Calculated properties

Calculations on Ca$_{3}$Al$_{2}$Si$_{3}$O$_{12}$ [Ia$\bar{3}$d] (temperature: 300) with Boltzmann equation in PET-MAD, on a structure that the potential relaxed and DFT didn't yield a mean lattice thermal conductivity at 300 K by the Boltzmann equation in a learned potential of 10.05 W/(m K), a lattice thermal conductivity in its best direction at 300 K by the Boltzmann equation in a learned potential of 10.05 W/(m K), a lattice thermal conductivity in its worst direction at 300 K by the Boltzmann equation in a learned potential of 10.05 W/(m K), a ratio of the best direction's lattice thermal conductivity to the worst's at 300 K by the Boltzmann equation in a learned potential of 1.00, a mean lattice thermal conductivity with one isotope of each element at 300 K by the Boltzmann equation in a learned potential of 10.12 W/(m K) and a mean width of the phonons, as a share of their frequency, at 300 K by the Boltzmann equation in a learned potential of 0.97 %. Experiment gives it a thermal conductivity of 5.46 W/(m K) (grossularite, 298 K).
With Boltzmann equation in PET-MAD, on a structure that the potential relaxed and DFT didn't, we obtain for yttrium oxysulfide [P$\bar{3}$m1] (temperature: 300) a mean lattice thermal conductivity at 300 K by the Boltzmann equation in a learned potential of 13.94 W/(m K), a lattice thermal conductivity in its best direction at 300 K by the Boltzmann equation in a learned potential of 15.44 W/(m K), a lattice thermal conductivity in its worst direction at 300 K by the Boltzmann equation in a learned potential of 10.94 W/(m K), a ratio of the best direction's lattice thermal conductivity to the worst's at 300 K by the Boltzmann equation in a learned potential of 1.41, a mean lattice thermal conductivity with one isotope of each element at 300 K by the Boltzmann equation in a learned potential of 14.00 W/(m K) and a mean width of the phonons, as a share of their frequency, at 300 K by the Boltzmann equation in a learned potential of 1.20 %.
With Boltzmann equation in PET-MAD, on a structure that the potential relaxed and DFT didn't, we obtain for MgTe [F-43m] (temperature: 300) a mean lattice thermal conductivity at 300 K by the Boltzmann equation in a learned potential of 16.90 W/(m K), a lattice thermal conductivity in its best direction at 300 K by the Boltzmann equation in a learned potential of 16.90 W/(m K), a lattice thermal conductivity in its worst direction at 300 K by the Boltzmann equation in a learned potential of 16.90 W/(m K), a ratio of the best direction's lattice thermal conductivity to the worst's at 300 K by the Boltzmann equation in a learned potential of 1.00, a mean lattice thermal conductivity with one isotope of each element at 300 K by the Boltzmann equation in a learned potential of 17.71 W/(m K) and a mean width of the phonons, as a share of their frequency, at 300 K by the Boltzmann equation in a learned potential of 0.90 %.
With Boltzmann equation in PET-OMat, on a structure that the potential relaxed and DFT didn't, we obtain for Ag$_{2}$FeSnTe$_{4}$ [I$\bar{4}$2m] (temperature: 300) a mean lattice thermal conductivity at 300 K by the Boltzmann equation in a learned potential of 1.98 W/(m K), a lattice thermal conductivity in its best direction at 300 K by the Boltzmann equation in a learned potential of 2.04 W/(m K), a lattice thermal conductivity in its worst direction at 300 K by the Boltzmann equation in a learned potential of 1.87 W/(m K), a ratio of the best direction's lattice thermal conductivity to the worst's at 300 K by the Boltzmann equation in a learned potential of 1.09, a mean lattice thermal conductivity with one isotope of each element at 300 K by the Boltzmann equation in a learned potential of 2.00 W/(m K) and a mean width of the phonons, as a share of their frequency, at 300 K by the Boltzmann equation in a learned potential of 3.36 %.
With Boltzmann equation in PET-MAD, on a structure that the potential relaxed and DFT didn't, we obtain for K$_{3}$Ag$_{3}$As$_{2}$ [R$\bar{3}$m] (temperature: 300) a mean lattice thermal conductivity at 300 K by the Boltzmann equation in a learned potential of 0.63 W/(m K), a lattice thermal conductivity in its best direction at 300 K by the Boltzmann equation in a learned potential of 0.66 W/(m K), a lattice thermal conductivity in its worst direction at 300 K by the Boltzmann equation in a learned potential of 0.58 W/(m K), a ratio of the best direction's lattice thermal conductivity to the worst's at 300 K by the Boltzmann equation in a learned potential of 1.13, a mean lattice thermal conductivity with one isotope of each element at 300 K by the Boltzmann equation in a learned potential of 0.63 W/(m K) and a mean width of the phonons, as a share of their frequency, at 300 K by the Boltzmann equation in a learned potential of 4.83 %.
With Boltzmann equation in PET-MAD, on a structure that the potential relaxed and DFT didn't, we obtain for lutetium niobate [C2/c] (temperature: 300) a mean lattice thermal conductivity at 300 K by the Boltzmann equation in a learned potential of 4.90 W/(m K), a lattice thermal conductivity in its best direction at 300 K by the Boltzmann equation in a learned potential of 5.61 W/(m K), a lattice thermal conductivity in its worst direction at 300 K by the Boltzmann equation in a learned potential of 3.70 W/(m K), a ratio of the best direction's lattice thermal conductivity to the worst's at 300 K by the Boltzmann equation in a learned potential of 1.52, a mean lattice thermal conductivity with one isotope of each element at 300 K by the Boltzmann equation in a learned potential of 4.90 W/(m K) and a mean width of the phonons, as a share of their frequency, at 300 K by the Boltzmann equation in a learned potential of 2.51 %.
With Boltzmann equation in PET-OMat, on a structure that the potential relaxed and DFT didn't, we obtain for alpha-manganese molybdate [C2/m] (temperature: 300) (remark: without scattering by spins) a mean lattice thermal conductivity at 300 K by the Boltzmann equation in a learned potential of 1.34 W/(m K), a lattice thermal conductivity in its best direction at 300 K by the Boltzmann equation in a learned potential of 1.45 W/(m K), a lattice thermal conductivity in its worst direction at 300 K by the Boltzmann equation in a learned potential of 1.26 W/(m K), a ratio of the best direction's lattice thermal conductivity to the worst's at 300 K by the Boltzmann equation in a learned potential of 1.15, a mean lattice thermal conductivity with one isotope of each element at 300 K by the Boltzmann equation in a learned potential of 1.34 W/(m K) and a lattice thermal conductivity along a at 300 K by the Boltzmann equation in a learned potential of 1.37 W/(m K).
Calculations on AgZnGaTe$_{3}$ [Cm] (temperature: 300) with Boltzmann equation in PET-MAD, on a structure that the potential relaxed and DFT didn't yield a mean lattice thermal conductivity at 300 K by the Boltzmann equation in a learned potential of 3.76 W/(m K), a lattice thermal conductivity in its best direction at 300 K by the Boltzmann equation in a learned potential of 3.89 W/(m K), a lattice thermal conductivity in its worst direction at 300 K by the Boltzmann equation in a learned potential of 3.55 W/(m K), a ratio of the best direction's lattice thermal conductivity to the worst's at 300 K by the Boltzmann equation in a learned potential of 1.09, a mean lattice thermal conductivity with one isotope of each element at 300 K by the Boltzmann equation in a learned potential of 3.80 W/(m K) and a mean width of the phonons, as a share of their frequency, at 300 K by the Boltzmann equation in a learned potential of 1.82 %.
Calculations on Ca4CdSe5 [R3m] (temperature: 300) with Boltzmann equation in PET-MAD, on a structure that the potential relaxed and DFT didn't yield a mean lattice thermal conductivity at 300 K by the Boltzmann equation in a learned potential of 3.61 W/(m K), a lattice thermal conductivity in its best direction at 300 K by the Boltzmann equation in a learned potential of 4.35 W/(m K), a lattice thermal conductivity in its worst direction at 300 K by the Boltzmann equation in a learned potential of 2.14 W/(m K), a ratio of the best direction's lattice thermal conductivity to the worst's at 300 K by the Boltzmann equation in a learned potential of 2.03, a mean lattice thermal conductivity with one isotope of each element at 300 K by the Boltzmann equation in a learned potential of 3.70 W/(m K) and a mean width of the phonons, as a share of their frequency, at 300 K by the Boltzmann equation in a learned potential of 1.57 %.
Calculations on cadmium thiogallate [I$\bar{4}$] (temperature: 300) with Boltzmann equation in PET-MAD, on a structure that the potential relaxed and DFT didn't yield a mean lattice thermal conductivity at 300 K by the Boltzmann equation in a learned potential of 7.42 W/(m K), a lattice thermal conductivity in its best direction at 300 K by the Boltzmann equation in a learned potential of 7.49 W/(m K), a lattice thermal conductivity in its worst direction at 300 K by the Boltzmann equation in a learned potential of 7.27 W/(m K), a ratio of the best direction's lattice thermal conductivity to the worst's at 300 K by the Boltzmann equation in a learned potential of 1.03, a mean lattice thermal conductivity with one isotope of each element at 300 K by the Boltzmann equation in a learned potential of 7.62 W/(m K) and a mean width of the phonons, as a share of their frequency, at 300 K by the Boltzmann equation in a learned potential of 1.09 %.
With Boltzmann equation in PET-MAD, on a structure that the potential relaxed and DFT didn't, we obtain for cadmium telluride [F$\bar{4}$3m] (temperature: 300) a mean lattice thermal conductivity at 300 K by the Boltzmann equation in a learned potential of 5.41 W/(m K), a lattice thermal conductivity in its best direction at 300 K by the Boltzmann equation in a learned potential of 5.41 W/(m K), a lattice thermal conductivity in its worst direction at 300 K by the Boltzmann equation in a learned potential of 5.41 W/(m K), a ratio of the best direction's lattice thermal conductivity to the worst's at 300 K by the Boltzmann equation in a learned potential of 1.00, a mean lattice thermal conductivity with one isotope of each element at 300 K by the Boltzmann equation in a learned potential of 5.52 W/(m K) and a mean width of the phonons, as a share of their frequency, at 300 K by the Boltzmann equation in a learned potential of 3.45 %. In experiments on it, the thermal conductivity is 7.5 W/(m K) (300 K).
Calculations on ordered Mg$_{0.25}$Hg$_{0.5}$Zn$_{0.25}$Te [I$\bar{4}$] (temperature: 300) with Boltzmann equation in PET-MAD, on a structure that the potential relaxed and DFT didn't yield a mean lattice thermal conductivity at 300 K by the Boltzmann equation in a learned potential of 1.33 W/(m K), a lattice thermal conductivity in its best direction at 300 K by the Boltzmann equation in a learned potential of 1.39 W/(m K), a lattice thermal conductivity in its worst direction at 300 K by the Boltzmann equation in a learned potential of 1.30 W/(m K), a ratio of the best direction's lattice thermal conductivity to the worst's at 300 K by the Boltzmann equation in a learned potential of 1.06, a mean lattice thermal conductivity with one isotope of each element at 300 K by the Boltzmann equation in a learned potential of 1.34 W/(m K) and a mean width of the phonons, as a share of their frequency, at 300 K by the Boltzmann equation in a learned potential of 3.10 %.